DFT results

Zr5Al2C3 (R-3m)
functional: PET-OMAD-S (machine-learned potential)
compression modulus: 124 GPa

ErZrC4 (Pmmm)
functional: PET-OMat-S (machine-learned potential)
compression modulus: 158 GPa

Sr2CoAg (P4/mmm)
functional: PET-OMat-S (machine-learned potential)
compression modulus: 27 GPa

Ir₃Pt (Pm3̄m)
functional: rVV10
compression modulus: 292 GPa

YNbC₂ (R3̄m)
functional: PET-OMat-S (machine-learned potential)
compression modulus: 195 GPa

Pb₂Si₆CGe₇ (P3m1)
functional: PET-OMat-S (machine-learned potential)
compression modulus: 61 GPa

LaNi₃Pb₂ (P6/mmm)
functional: PET-OMat-S (machine-learned potential)
compression modulus: 86 GPa

VB (Fm-3m)
functional: DFT (PBEsol)
compression modulus: 249 GPa

NaLi2CuO2 (I4mm)
functional: MACE-MPA-0 (machine-learned potential)
compression modulus: 60 GPa

rock-salt HgTe (Fm3̄m), P3121 starting geometry
functional: MACE-MPA-0 (machine-learned potential)
remark: doubtful: the cell's symmetry or starting geometry may have kept it from a lower structure
compression modulus: 45 GPa
measured: HgTe (F-43m): bulk modulus 45.5 GPa

HfTi2TaN4 (P3m1)
functional: PET-OMAD-S (machine-learned potential)
compression modulus: 263 GPa

FeCoNi2 (Pmma)
functional: EAM (force field)
compression modulus: 160 GPa

ThPd2Ge2 (I4/mmm)
functional: r2SCAN meta-GGA
compression modulus: 139 GPa

cubic perovskite CsMgF₃
functional: DFT (PBEsol)
compression modulus: 72 GPa

2H-AlN
functional: r2SCAN meta-GGA
compression modulus: 211 GPa
measured: bulk modulus 210 GPa (wurtzite, 300 K)

InGaAsBi (Pmm2), in the InGaAsSb lattice
functional: PET-OMAD-S (machine-learned potential)
compression modulus: 57 GPa

Ga3P2Sb (I-4m2)
functional: DFT (PBEsol)
compression modulus: 71 GPa

wurtzite InAs (P6₃mc)
functional: DFT-LDA
compression modulus: 60 GPa
measured: InAs (F-43m): bulk modulus 57.9 GPa (from measured elastic constants)

GaBP2 (R3m)
functional: PW91
compression modulus: 100 GPa

PbCd₃Se₂Te₂ (Cm)
functional: MACE-MPA-0 (machine-learned potential)
compression modulus: 17 GPa

ordered Si₀.₅Ge₀.₅ (Imm2)
functional: DFT-LDA
compression modulus: 86 GPa

CrSi₂ (I4/mmm)
functional: MACE-MPA-0 (machine-learned potential)
compression modulus: 208 GPa
measured: CrSi2 (P6222): bulk modulus 172 GPa (single crystal)

Ca3PbSe (Pm-3m), at 1 GPa
functional: rSCAN
remark: doubtful: differences from other cells or methods may come from unequal k-meshes, smearings or other settings
compression modulus: 36 GPa

In3As2Sb (P3m1)
functional: PET-OMAD-S (machine-learned potential)
compression modulus: 47 GPa